Computed values

HSE06+D3 run on CO2 [Pnma] finished: volume = 15.4 Å^3/atom; vs experiment: CO2 (Pa-3): volume 14.82 Å³/atom (150 K, diffraction)
MACE-MPA-0 (machine-learned potential) run on ordered Sn0.5Ge0.4Si0.1 [R3m] finished: single-crystal elastic constant C44 = 15.13 GPa, Hill-averaged Poisson ratio = 0.350, empirical-model Hv = 2.573 GPa, longitudinal acoustic velocity (polycrystalline average) = 3.756 km s⁻¹, polycrystalline shear wave velocity = 1.802 km s⁻¹, Debye temperature (elastic) = 196.7 K
PET-OMat-S (machine-learned potential) run on Ge2Si5C [Pmm2] finished: lowest optical phonon frequency at Γ (imaginary shown as negative) = 94.20 1/cm
PBEsol run on LiCu3TiSe4 [P-43m] finished: hole effective mass m_h* harmonically averaged over directions = 0.574 m_0, VRH shear modulus G = 20.84 GPa, Young's modulus E in the Hill approximation = 55.20 GPa, single-crystal elastic constant C11 = 87.40 GPa, single-crystal elastic constant C12 = 34.83 GPa